Calculated properties

Within HSE06, with the vacuum from r²SCAN+rVV10, zinc-blende BN(110) surface is found to have an IP (HSE06) of 7.83 eV and an EA (HSE06, most stable surface) of 2.00 eV. In experiments on BN (cubic, F-43m), the electron affinity is -0.3 eV.
Within HSE06, with the vacuum from r²SCAN+rVV10, beta-Ga2O3(100) surface in C2/m (against: GaAs) is found to have an IP (HSE06) of 8.06 eV and a HSE06 electron affinity of 3.82 eV. As measured, the (100) surface of Ga2O3 (C2/m) has an electron affinity of 4 eV (single crystal, (100) face, photoemission spectroscopy).
monoclinic Cd2 Ga2 S5(101) surface in C2 was studied in HSE06, with the vacuum from r²SCAN+rVV10, where its IP (HSE06) equals 7.07 eV and its EA (HSE06, most stable surface) equals 4.11 eV.
The (001) surface of PbLaCuS3 in Pnma (against: CdTe) was studied in HSE06, with the vacuum from r²SCAN+rVV10, where its IP (HSE06) equals 5.53 eV and its HSE06 electron affinity equals 3.23 eV.